When MgYSiGe2 [P3m1] is calculated with MACE-MPA-0 (machine-learned potential), the V/N is 22.0 A^3/atom.

Experiment gives AgIn2 (I4/mcm) a volume of 22.17 Å³/atom (diffraction). When φ-AgIn2 is calculated with HISS+SOC, the V/N is 22.4 A^3/atom.